Calculated properties

tetragonal Ni4SnSb (nickel tin antimonide) (P4mm) by HSE06 hybrid DFT => computed band gap 0.0 eV
rhombohedral K-Au-Bi compound K5AuBi2 (R-3m) by DFT (PBEsol) (remark: without LO-TO splitting) => highest optical phonon frequency at Γ 146 cm⁻¹
trigonal NbV5C3 (niobium vanadium carbide) (P31m) by PET-OMAD-S (machine-learned potential) => B_0 211 GPa
orthorhombic Nb-Ni compound Nb2Ni (Fmmm), ordered Fmmm structure by DFT-LDA => DOS within ~0.4 eV of E_F 0.878 states/eV per atom
monoclinic C7Cl5N (Pc) by rVV10 => electron effective mass 2.34 mₑ
Ta8Ru3Zn (P4/mmm) by optB86b-vdW => DOS within ~0.4 eV of E_F 0.746 states/eV per atom
AuRh7 (Fm-3m), +1.2% uniaxial strain along [110] by DFT-LDA => DOS within ~0.2 eV of E_F 1.696 states/eV per atom
NbCu3Al2 (P63/mmc) by SevenNet-0 (machine-learned potential) => B_0 140 GPa
orthorhombic Ni-Co-Pd-Pt compound Ni5CoPd3Pt (Pmm2) by HSE06 hybrid DFT (remark: doubtful: the cell isn't fully relaxed) => E_form -0.2 eV atom⁻¹
rhombohedral MgBe2Zn2S5 (magnesium beryllium zinc sulfide) (R3m), R3m-ordered, unlike-pair fraction 40% by DFT (PBEsol) => mean atomic volume 18 Å^3/atom
orthorhombic bismuth tungstate (Bi2WO6) (Aea2), -4.5% isotropic strain within the (001) plane by HSE06 hybrid DFT (remark: doubtful) => directional harmonic mean hole mass ⟨1/m_h*⟩⁻¹ 2.892 mₑ
orthorhombic copper(II) tantalate (CuTa2O6) (Cmmm) by WC => DOS within ~0.4 eV of E_F 0.447 states/eV per atom, largest atomic spin magnetic moment 0.003 μ_B
tetragonal CaPbTe2 (calcium lead telluride) (P4/mmm) by DFT (PBEsol) (remark: doubtful) => mean electronic dielectric constant ε_∞ 15.58, directionally averaged long-wavelength refractive index 3.947
rhombohedral InGaAl5Sb7 (indium gallium aluminum antimonide) (R3m) by HSE06 hybrid DFT => volumetric mass density 4.622 g/cm3, mean nearest-neighbour distance 2.677 Å, lattice parameter along the a axis 4.396 Å, cell length c 75.45 Å, mean Sb-site bond distance (CN = 4) 2.694 Å
orthorhombic Nb-W-Co-Ni compound Nb2WCo4Ni (Pmmm) by TM => computed band gap 0.0 eV
Au2CuZrTe4 (I-42m) by r2SCAN+SOC => mean atomic volume 30 Å^3/atom
rhombohedral H4GeNCl3 (R3) by OFR2 => computed band gap 2.9 eV
tetragonal Ta-Co-Al compound TaCo2Al5 (I4/mmm), P = 3 GPa by DFT (PBEsol) => DOS within ~0.2 eV of E_F 0.201 states/eV per atom
monoclinic Hf2NbSnS8 (hafnium niobium tin sulfide) (P2/m) by HSE06+D3(BJ) => DOS within ~0.4 eV of E_F 0.181 states/eV per atom
tetragonal zinc phosphide, uniaxially strained by -1.2% along [001] by DFT (PBEsol) => mean atomic volume 18 Å^3/atom [expt.: unstrained Zn3P2 (P42/nmc): volume = 18.59 Å³/atom (diffraction)]
monoclinic HfTaSnSe6 (hafnium tantalum tin selenide) (Cm) by r2SCAN+D3(BJ) => lattice parameter along the a axis 13.99 Å, cell length b 3.678 Å, cell length c 8.985 Å, volumetric mass density 7.076 g/cm3, mean nearest-neighbour distance 2.623 Å, conventional unit cell angle β 104.8 deg
orthorhombic Ag2GeS3 (Cmc2_1) by MS-B86bl => computed band gap 0.8 eV [expt.: band gap = 2.04 eV (powder, UV-vis diffuse reflectance)]
monoclinic C5RuSe5 (C2/c), P = 2 GPa by HSE06 hybrid DFT => electron effective mass 3.77 mₑ
orthorhombic In7N3As3Sb (Imm2) by HSE06 hybrid DFT => computed band gap 0.0 eV